Task: estimate the HSE result for a S$_{O}$ center (site 4 of 4) in La$_{2}$ZnO$_{4}$ [P-1] (1 in 16).
Answer: computed widest gap near the Fermi level 4.339 eV and computed gap between filled and empty levels 4.339 eV

Task: estimate the HSE06+SOC result for a V$_{Sc}^{0}$ center (site 2 of 2) in ScAl$_{2}$N$_{3}$ [P3m1] (48-atom cell).
Answer: computed widest gap near the Fermi level 1.327 eV, computed gap between filled and empty levels 0.874 eV, largest spin moment on one atom 0.534 μB and largest orbital moment on one atom, in size 0.000 μB

Q: What does GW (G0W0@HSE06) give for a Ge$_{Al}$ center in MgAl$_{2}$O$_{4}$ spinel [Fd-3m] (1 in 16)?
A: The computed widest gap near the Fermi level is 4.446 eV and the computed gap between filled and empty levels is 2.473 eV.

Task: estimate the PBEsol0 result for a Gd$_{In}$ center in 3R-CuInO$_{2}$ (1 in 7).
Answer: computed widest gap near the Fermi level 2.638 eV, computed gap between filled and empty levels 2.638 eV, net spin moment of the cell 7 μB and largest spin moment on one atom 6.924 μB

Q: What does HSEsol+SOC give for K$_{3}$NaAg$_{2}$As$_{2}$ [Pm]?
A: The computed widest gap near the Fermi level is 1.449 eV and the computed gap between filled and empty levels is 1.449 eV.

Q: What does HSE give for a Li$_{i}^{0}$ center in Ba$_{3}$Ti$_{2}$MnO$_{9}$ [P-3m1] (45-atom cell) (remark: doubtful)?
A: The computed widest gap near the Fermi level is 2.551 eV.

As measured, undoped NiMoO4 (C2/m) has an optical gap of 2.81 eV (powder, UV-Vis diffuse reflectance).
Q: What does GGA-PBEsol give for a Ta$_{Ni}$ center (site 1 of 2) in α-NiMoO$_{4}$ (1 in 4) (remark: doubtful: the moment doesn't fit the electron count, so bands are partly filled on this k-mesh)?
A: The computed widest gap near the Fermi level is 0.248 eV and the computed gap between filled and empty levels is 0.000 eV.

Task: estimate the B3LYP result for a neutral O interstitial in Sr2AgAuO4 [C2/m] (24-atom cell) (remark: doubtful).
Answer: computed widest gap near the Fermi level 1.150 eV

Q: What does HSE give for Pb5SnS5Te [P3m1]?
A: The computed widest gap near the Fermi level is 0.358 eV and the computed gap between filled and empty levels is 0.358 eV.

Task: estimate the LDA result for FeGa3 [P42/mnm].
Answer: computed widest gap near the Fermi level 0.431 eV and computed gap between filled and empty levels 0.431 eV

Experiment gives SrS2 (C2/c) a band gap of 2.47 eV (nanostructure, diffuse reflectance).
Task: estimate the HSE result for P substituting for S in SrS2 [C2/c] (1 in 16) (remark: doubtful).
Answer: computed widest gap near the Fermi level 1.057 eV

In experiments on Sn2TiO4 (P42/mbc), the optical gap is 1.5 eV (roughly, the onset of the photovoltage, at an unstated temperature, by surface photovoltage spectroscopy, on a powder).
Task: estimate the HSE result for W substituting for Sn in Sn2TiO4 [P42/mbc] (1 in 8) (remark: doubtful: the moment doesn't fit the electron count, so bands are partly filled on this k-mesh).
Answer: computed widest gap near the Fermi level 0.582 eV, computed gap between filled and empty levels 0.000 eV, net spin moment of the cell 1 μB and largest spin moment on one atom 0.364 μB

Task: estimate the HSE result for an As$_{Sn}$ center (5-fold site) in Sr$_{4}$Sn$_{4}$O$_{11}$ [Pm] (1 in 8) (remark: doubtful).
Answer: computed widest gap near the Fermi level 1.314 eV

Measurements on WO3 (P21/c) find a band gap of 2.7 eV (n-type).
Q: What does M05 give for Cd substituting for W (site 2 of 2) in monoclinic WO3 [P21/c] (1 in 8)?
A: The computed widest gap near the Fermi level is 2.387 eV, the computed gap between filled and empty levels is 2.387 eV, the net spin moment of the cell is 2 μB and the largest spin moment on one atom is 1.237 μB.

Q: What does r²SCAN give for a neutral Li interstitial in In3Al2NP4 [Cm] (30-atom cell)?
A: The computed widest gap near the Fermi level is 0.880 eV and the computed gap between filled and empty levels is 0.000 eV.

Q: What does r²SCAN+rVV10 give for a Sr$_{Y}$ center in YScAl$_{2}$N$_{4}$ [R3m] (1 in 4)?
A: The computed widest gap near the Fermi level is 0.679 eV and the computed gap between filled and empty levels is 0.000 eV.

Task: estimate the HSE result for ScIn$_{2}$Al$_{3}$N$_{6}$ [Cm].
Answer: computed widest gap near the Fermi level 2.907 eV and computed gap between filled and empty levels 2.907 eV

Q: What does r²SCAN give for LuTaO$_{4}$ [C2/m]?
A: The computed widest gap near the Fermi level is 4.314 eV and the computed gap between filled and empty levels is 4.314 eV.

Q: What does mTASK give for Pb substituting for In (next to 4 P) in In4P3As [I212121] (12.5% Pb)?
A: The computed widest gap near the Fermi level is 0.518 eV and the computed gap between filled and empty levels is 0.000 eV.

Task: estimate the HSE result for a C$_{N}$ center (next to 2 Ga and 4 Sc) in Sc$_{2}$InGaN$_{4}$ [Pmmm] (1 in 16).
Answer: computed widest gap near the Fermi level 1.105 eV and computed gap between filled and empty levels 0.000 eV

Q: What does GGA-PBEsol give for W$_{3}$MoSe$_{3}$Te$_{5}$ [Cm]?
A: The computed widest gap near the Fermi level is 0.757 eV and the computed gap between filled and empty levels is 0.757 eV.

As measured, undoped CdSiP2 (I-42d) has a band gap of 2.2 eV.
Task: estimate the vdW-DF3-opt2 result for a Ga$_{Si}$ center in CdSiP$_{2}$ [I-42d] (1 in 8).
Answer: computed widest gap near the Fermi level 1.297 eV and computed gap between filled and empty levels 0.000 eV

Q: What does Hartree-Fock give for ZrSn3S8 [P-3m1]?
A: The computed widest gap near the Fermi level is 8.046 eV and the computed gap between filled and empty levels is 8.046 eV.

Q: What does HISS give for a V$_{Bi}^{0}$ center (site 2 of 2) in CsRbMg$_{2}$Bi$_{2}$ [P4mm] (48-atom cell) (remark: doubtful)?
A: The computed widest gap near the Fermi level is 0.990 eV and the net spin moment of the cell is 1 μB.